Simulation summary

HSE06 hybrid DFT predicts that WBO4 (I41/amd, No. 141) has a calculated min. direct gap of 2.49 eV.
r2SCAN+U gives NbCoLi3O5 (P1, No. 1) a calculated min. direct gap of 2.51 eV.
HSE06 hybrid DFT predicts that Sr2InSbO6 (P21/c) has a calculated min. direct gap of 3.69 eV, a mass density of 6.33 g cm⁻³ and a decomposition energy ΔEd (compound minus competing phases) of -39 meV/atom. Experiment gives it an optical gap of 4.0 eV (roughly, leaving aside a weak absorption at lower energies, at room temperature, by diffuse reflectance, on a powder). Experiment gives Sr2InSbO6 (cubic, Fm-3m) a density of 6.34 g/cm³.
HSE06 hybrid DFT predicts that LaB3O6 (lanthanum metaborate) (P21, No. 4) has a calculated min. direct gap of 7.20 eV.